Simulation summary

PBE0 run on elpasolite Cs₂NaInF₆ finished: magnetic moment per atom = 0.00 Bohr magnetons per atom
DFT (PBE) run on Zr₅Si₂O₄S₄ in I4/mmm finished: modulus of rigidity (G) = 93 GPa, Young's modulus E = 231 GPa
r2SCAN+rVV10 run on TiTa₄C₅ in I4/m finished: cell volume per atom = 10.9 A^3/atom
DFT (r2SCAN) run on MnPdF₅ in P1̄ finished: calculated band gap = 0.27 eV
vdW-DF-cx run on γ-copper(I) bromide in F4̄3m finished: cell volume per atom = 22.3 A^3/atom; vs experiment: volume 23.03 Å³/atom (diffraction)
DFT (r2SCAN) run on YNb₄Mn₂Fe₆ in P6/mmm (remark: the magnetic order is undecided) finished: magnetic moment per atom = 0.00 Bohr magnetons per atom
DFT (r2SCAN) run on GdYB4C4 in I422 finished: crystallographic density Dx = 5.41 g cm⁻³, E_compound − E_competing phases = 12 meV/atom, cohesive energy = 6.85 eV per atom, electronic density of states at the Fermi level N(EF) = 0.15 per eV per atom
DFT (r2SCAN) run on LaAl in Cmcm, no spin finished: cell volume per atom = 29.9 A^3/atom
r2SCAN+rVV10 run on thallium(I) oxide in R3̄m finished: crystallographic density Dx = 10.36 g cm⁻³, E_compound − E_competing phases = -82 meV/atom, cohesive energy = 3.20 eV per atom; vs experiment: density 10.36 g/cm³ (rhombohedral), cohesive energy 2.69 eV per atom (heats of formation)
DFT (r2SCAN) run on tantalum oxynitride in R3̄m finished: E_form = -1.88 eV per atom
r2SCAN+rVV10 run on LiCdPS4 in I-4 finished: crystallographic density Dx = 2.87 g cm⁻³, cohesive energy = 3.43 eV per atom
DFT (PBE) run on K₃Au₃Bi₂ in R3̄m finished: crystallographic density Dx = 7.16 g cm⁻³, cohesive energy = 2.48 eV per atom
r2SCAN+rVV10 run on silver bismuth telluride in P3m1, spin-unpolarized finished: calculated smallest valence-to-conduction band separation at the same k-point = 0.87 eV; vs experiment: AgBiTe2 (rocksalt (B1), Fm-3m): band gap 0.3 eV
DFT (r2SCAN) run on GdPd₆Pt₂Bi in Amm2 finished: K0 = 157 GPa
DFT (PBE) run on Pr₂BeSi₂B₃ in Cmmm finished: K0 = 114 GPa
DFT (PBE) run on TiPdGe in P6̄2m finished: cell volume per atom = 15.8 A^3/atom; vs experiment: volume 15.52 Å³/atom (293 K, diffraction)
DFT (r2SCAN) run on RbW₂O₆ in Fd3̄m finished: crystallographic density Dx = 6.67 g cm⁻³, E_compound − E_competing phases = 44 meV/atom, cohesive energy = 6.06 eV per atom, electronic density of states at the Fermi level N(EF) = 0.51 per eV per atom
PBE+U run on NiFeO(AsO4) in C2/c finished: magnetic moment per atom = 0.00 Bohr magnetons per atom
r2SCAN+rVV10 run on NaMn₂SbTe in P1 finished: crystallographic density Dx = 4.73 g cm⁻³, E_compound − E_competing phases = 52 meV/atom, cohesive energy = 3.18 eV per atom
r2SCAN+rVV10 run on MgNiFe₂O₆ in R3̄ finished: magnetic moment per atom = 0.00 Bohr magnetons per atom
DFT (PBE) run on cesium selenide in Fm3̄m finished: calculated smallest valence-to-conduction band separation at the same k-point = 2.29 eV
DFT (r2SCAN) run on Zr₂MnAl₃ in P6₃/mmc finished: largest site-resolved magnetic moment = 3.49 μB, saturation magnetisation μ_0M_s = 0.00 T, absolute value of the spin polarization at EF = 0.0 %, energy gain of the FM state over the most stable alternative spin configuration = -91 meV per magnetic atom
DFT (r2SCAN) run on K₂CrSe₂ in Immm finished: calculated band gap = 1.58 eV
DFT (r2SCAN) run on Cr₄SiS₈ in F4̄3m finished: cell volume per atom = 18.4 A^3/atom